Cs2UI6 [P-3m1] was studied in HSE, where its largest single-site spin moment (m_max) equals 2.012 Bohr magnetons.
Within r2SCAN+rVV10, Cd substituting for Sb in Sn2InSbTe5 [P21] (1 in 4) is found to have a unit-cell parameter a of 4.319 Å, a b lattice parameter of 14.05 Å, a lattice parameter c of 9.966 Å, a mean distance between the dopant and its 6 nearest neighbours of 3.062 Å and an atomic volume change ΔΩ/Ω_0 of -0.402 %.
Within HSE, a (100)-oriented surface of orthorhombic indium manganese fluoride (InMnF3) [#40] (slab thickness = 8.1 Å) (remark: not the ground state) is found to have an average distance from each atom to its closest neighbor of 2.047 Å, a slab thickness d between the centres of the outermost atoms of 6.546 Å and a shortest interatomic distance d_min of 1.943 Å.
A (010)-oriented surface of monoclinic ordered CdS0.2Se0.2Te0.6 [#8] (slab thickness = 4.4 Å) was studied in HISS, where its computed E_gap equals 3.1 eV.
orthorhombic intermetallic Ni13Au3 [#38] was studied in r²SCAN, where its DOS near E_F (about ±0.4 eV) equals 1.150 states/eV per atom and its largest single-site spin moment (m_max) equals 0.779 Bohr magnetons.
Within DFT-LDA, the point defect Bi_Ag in tetragonal intermetallic Ti2Ag [#139] (substituted fraction x = 1/9) (remark: doubtful: it includes the strain energy of another functional's geometry) is found to have a substitution energy E_sub of 0.1 eV.
Within r²SCAN, a (0001)-oriented surface of rhombohedral intermetallic Ti2Pt3Zn2 [#166] (slab thickness = 13.2 Å) is found to have an average distance from each atom to its closest neighbor of 2.565 Å, a slab thickness d between the centres of the outermost atoms of 11.74 Å and a shortest interatomic distance d_min of 2.526 Å.
Within PET-OMat-S (machine-learned potential), Pd substituting for Ni (site 3 of 3) in MoNi5 [Cmmm] (1 in 30) is found to have a substitution energy E_sub of 0.1 eV.
Within HSE06+D3(BJ), the point defect Bi_Ta (site 1 of 2) in 4H(b)-tantalum(IV) selenide (substituted fraction x = 1/16) (remark: doubtful: the cells may differ in a second way, such as a distortion that only some of them made, so their differences needn't come from the stated change) is found to have a substitution energy E_sub of 3.6 eV.
Within HISS, a (100) film of SrMnRhGe2 (about 8 Å thick, with Fe for the outermost Mn) is found to have a DOS near E_F (about ±0.2 eV) of 0.289 states/eV per atom, a spin polarisation in the vicinity of the Fermi level of 18.24 % and a largest single-site spin moment (m_max) of 4.022 Bohr magnetons.
The (001) surface of KGaH2 [Cmcm] (9.0 Å film) was studied in HSE, where its electron affinity χ equals 2.2 eV.
The point defect Ge_Si in cubic inverse perovskite Ca3SiO (substituted fraction x = 1/7) was studied in HSE, where its computed largest energy gap near the Fermi level equals 0.469 eV and its computed ε(lowest unoccupied) − ε(highest occupied) equals 0.469 eV. Measurements on undoped Ca3SiO (Pnma) find a band gap of 0.87 eV (powder, diffuse reflectance).
rhombohedral Ge1 In1 Te1 [#166] was studied in rVV10, where its average volume per atom equals 33 Å^3/atom.
A sheet of BaV2F12 [P1] (1 layer) was studied in r2SCAN+D3(BJ), where its electron affinity χ equals 6.9 eV.
Within HSEsol, a (110)-oriented surface of tetragonal intermetallic RhAu4 [#87] (slab thickness = 13.5 Å) is found to have a computed E_gap of 0.0 eV.
A (0001)-cut slab of scandium iridium silicide (Sc4Ir2Si) (roughly 15 angstroms thick, using the ordered phase's crystallographic axes) was studied in MS-B86bl, where its DOS near E_F (about ±0.2 eV) equals 0.540 states/eV per atom.
Within HSE, the point defect Cd_Hg in orthorhombic silver mercury tin selenide (Ag2HgSnSe4) [#31] (substituted fraction x = 1/4) is found to have a computed largest energy gap near the Fermi level of 0.516 eV and a computed ε(lowest unoccupied) − ε(highest occupied) of 0.516 eV.
tetragonal copper mercury gallium telluride (CuHg2GaTe4) [#121] was studied in HSE, where its computed largest energy gap near the Fermi level equals 0.593 eV and its computed ε(lowest unoccupied) − ε(highest occupied) equals 0.593 eV.
Within DFT-LDA, the neutral point defect V_Te (site 5 of 6) in rhombohedral Cd7 S1 Te6 [#160] (pure-element reservoirs, 42-atom supercell) (remark: doubtful: it includes the strain energy of another functional's geometry) is found to have an energy of formation of 3.0 eV.
A (001)-oriented surface of marcasite-type platinum dibismuthide (slab thickness = 10.4 Å) was studied in HSE (remark: doubtful), where its DOS near E_F (about ±0.2 eV) equals 0.385 states/eV per atom.
Within SCAN, a neutral Co-on-Si antisite in CaCo2SiP [I4mm] (25-atom cell, from the pure elements) (remark: doubtful: it includes the strain energy of another functional's geometry) is found to have an energy of formation of 2.5 eV.
Within GW (G0W0 from r2SCAN), rhombohedral ordered MgSe0.5Te0.5 [#160] is found to have a computed largest energy gap near the Fermi level of 3.149 eV and a computed ε(lowest unoccupied) − ε(highest occupied) of 3.149 eV.
Within GGA-PBEsol, the point defect Pb_Sb (site 2 of 3) in orthorhombic lanthanum manganese palladium antimonide (La2MnPd3Sb4) [#21] (substituted fraction x = 1/12) (remark: not the ground state) is found to have a DOS near E_F (about ±0.4 eV) of 0.568 states/eV per atom, a spin polarisation in the vicinity of the Fermi level of -28.74 %, a cell spin magnetic moment of 11.51 Bohr magnetons and a largest single-site spin moment (m_max) of 3.565 Bohr magnetons.
orthorhombic iron germanide (Fe3Ge) [#63] was studied in r²SCAN, where its DOS near E_F (about ±0.4 eV) equals 0.547 states/eV per atom, its spin polarisation in the vicinity of the Fermi level equals -21.32 % and its largest single-site spin moment (m_max) equals 2.504 Bohr magnetons. Experimentally, Fe3Ge (Pm-3m) has an ordered moment of 2.2 μB (for Fe, magnetization and Mossbauer spectroscopy).
Within r²SCAN, the (11-20) surface of BaGaSnH [P3m1] (6.8 Å film) (remark: doubtful: the cells may differ in a second way, such as a distortion that only some of them made, so their differences needn't come from the stated change) is found to have an electron affinity χ of 3.7 eV.
cubic intermetallic Ta2VFe [#225] was studied in HISS, where its computed E_gap equals 0.0 eV.
A (010)-oriented surface of orthorhombic La1 P1 Te1 [#62] (slab thickness = 8.0 Å) was studied in r²SCAN, where its computed E_gap equals 0.2 eV.
triclinic ordered Sr0.5Ca0.5InAlTe2.5Se1.5 [#1] was studied in HSE, where its computed E_gap equals 1.6 eV.
N substituting for C (site 6 of 8) in W3Si5C8 [Pm] (1 in 16) was studied in r²SCAN (remark: doubtful: the cells may differ in a second way, such as a distortion that only some of them made, so their differences needn't come from the stated change), where its substitution energy E_sub equals -1.0 eV.
Within r2SCAN+D3(BJ)-ATM, a (100)-oriented surface of tetragonal intermetallic V5Al3 [#139] (slab thickness = 9.1 Å) is found to have a surface energy σ of 2.4 J/m^2.
Within HSE, cubic copper silicide (Cu7Si) [#225] is found to have a DOS near E_F (about ±0.4 eV) of 0.185 states/eV per atom.
The neutral point defect V_Hf in monoclinic hafnium zirconium tantalum silicide (HfZrTaSi6) [#3] (pure-element reservoirs, 36-atom supercell) was studied in SevenNet-0 (machine-learned potential), where its energy of formation equals 3.0 eV.